La2TbTiO6 (space group P21/m)
functional: r²SCAN+U
remark: 4f moments left out
max. atomic moment: 0.67 μ_B
magnetization: 0.00 T
FM stabilisation energy against the most favourable competing order: -9 meV per magnetic atom

B$_{5}$C$_{2}$ (space group No. 14)
functional: DFT (r2SCAN)
magnetic moment per atom: 0.00 μB per atom

Nb2VO5 (space group Pca21)
functional: r²SCAN+U
magnetic moment per atom: 0.00 μB per atom

CoCrSi$_{4}$ThY(010) surface (space group No. 59)
functional: DFT (r2SCAN)
work function φ: 3.94 eV

Be$_{3}$S$_{2}$Se$_{4}$Zn$_{3}$ (space group No. 122)
functional: DFT (r2SCAN)
atomic volume: 18.7 Å³ per atom

FeMnMo(100) surface (space group No. 91)
functional: DFT (r2SCAN)
work function φ: 4.20 eV

CoGeS$_{3}$ (space group No. 20)
functional: DFT (r2SCAN)
modulus of rigidity (G): 25 GPa
elastic modulus: 62 GPa

ordered BaTe$_{0.5}$Se$_{0.5}$ (space group No. 166)
functional: r²SCAN+rVV10
volumetric mass density: 5.06 g/cm3
energy relative to competing phases: 12 meV/atom
E$_{coh}$ per atom: 4.66 eV per atom

N$_{3}$TaTi (space group No. 73)
functional: DFT (r2SCAN)
calculated direct gap E$_{g}$^dir: 0.80 eV

Ag$_{2}$Se$_{5}$Ta$_{2}$ (space group No. 14)
functional: r²SCAN+rVV10
atomic volume: 22.5 Å³ per atom

As$_{3}$Au$_{5}$Fe$_{2}$ (space group No. 6)
functional: r²SCAN+rVV10
heat of formation: -0.04 eV per atom

Al2Te3 (space group C2/m)
functional: r²SCAN+rVV10
volumetric mass density: 4.36 g/cm3
E$_{coh}$ per atom: 3.50 eV per atom
observed: Al2Te3 (defect wurtzite): density = 4.5 g/cm³; Al2Te3 (phase not stated): cohesive energy = 3.36 eV per atom (heats of formation)

strontium zirconium trioxide (space group No. 166)
functional: DFT (r2SCAN)
bulk modulus: 28 GPa
observed: SrZrO3 (Pnma): bulk modulus = 157 GPa (powder, quoted from McKnight et al. and Knight and Bull)

niobium monoarsenide(001) surface (space group No. 109)
functional: DFT (r2SCAN)
E$_{surf}$: 2.12 J m-2

Nb$_{3}$Te$_{4}$V$_{2}$ (space group No. 10), double counting: fixed, bands: r2scan, kelvin: 600
functional: r²SCAN+DMFT at 600 K with a fixed double counting, paramagnetic
band gap of the paramagnetic state from DMFT: 0.0 eV
DMFT quasiparticle mass enhancement m*/m$_{b}$: 1.24
Sommerfeld coefficient γ per formula unit from DMFT: 11.6 mJ/(mol K²)
largest PM-state long-lived site magnetic moment along one axis calculated with DMFT: 0.23 μ_B
largest instantaneous local magnetic moment along one axis from DMFT: 1.90 μ_B

AlGe$_{4}$Mn$_{3}$Ni$_{24}$ (space group No. 221)
functional: DFT (r2SCAN)
heat of formation: -0.23 eV per atom

magnesium carbodiimide(110) surface (space group No. 12)
functional: r²SCAN+rVV10
E$_{surf}$: 0.56 J m-2

Mo$_{2}$NiO$_{7}$ (space group No. 2)
functional: r²SCAN+U+rVV10
atomic volume: 14.4 Å³ per atom

CdSb$_{2}$Sn$_{5}$ (space group No. 121)
functional: r²SCAN+rVV10
magnetic moment per atom: 0.00 μB per atom

Mn$_{4}$NiPt$_{3}$(112) surface (space group No. 139)
functional: DFT (r2SCAN)
E$_{surf}$: 2.12 J m-2

TcCCl7 (space group P-1)
functional: r²SCAN+rVV10
volumetric mass density: 2.79 g/cm3
energy relative to competing phases: 8 meV/atom
E$_{coh}$ per atom: 3.32 eV per atom

Ge$_{3}$MoO$_{6}$ (space group No. 2)
functional: r²SCAN+U+rVV10
heat of formation: -1.71 eV per atom

CaH$_{18}$Ru$_{3}$Sr$_{5}$ (space group No. 156)
functional: hybrid DFT (HSE06)
calculated electronic band gap: 3.67 eV

NiO$_{3}$SrZn (space group No. 47)
functional: r²SCAN+U
atomic volume: 11.9 Å³ per atom